Relaxed structures from a DFT study of AlAs (F-43m) with C on 6.25% of the As sites (1.4×10²¹ cm⁻³); periodic array of neutral dopants, at the undoped r2SCAN lattice

They can include metastable forms, forms that only their symmetry keeps from distorting, and reference structures, such as a clean host or a free molecule. Many lattices were held, and may come from another functional.

A doped cell (Al16CAs15), relaxed in r2SCAN on the undoped crystal's lattice:
{"group": "I-43m", "cell": {"a": 11.357}, "sites": [["Al", "8c", 0.103, 0.103, 0.897], ["Al", "24g", 0.1259, 0.3721, 0.6279], ["As", "6b", 0, 0, 0.5], ["As", "24g", 0.0017, 0.2444, 0.7556], ["C", "2a", 0, 0, 0]]}
